First-principles data

When neutral interstitial O (O_i) in KNa4Cl5 (No. 12) (30 atoms per supercell) is calculated with DFT (r2SCAN), the maximum displacement of a host atom from its unrelaxed position is 0.477 Å.
We ran HSE06@PBE on the (11-20) surface of CuPt-ordered InAlP2 (R3m) (6.1 Å film) and found that its theoretical smallest valence-to-conduction band gap at the same k-point is 1.312 eV. Measurements on In0.5Al0.5P (zincblende random alloy, F-43m) find a smallest direct gap of 2.6 eV (film, low-temperature optical absorption).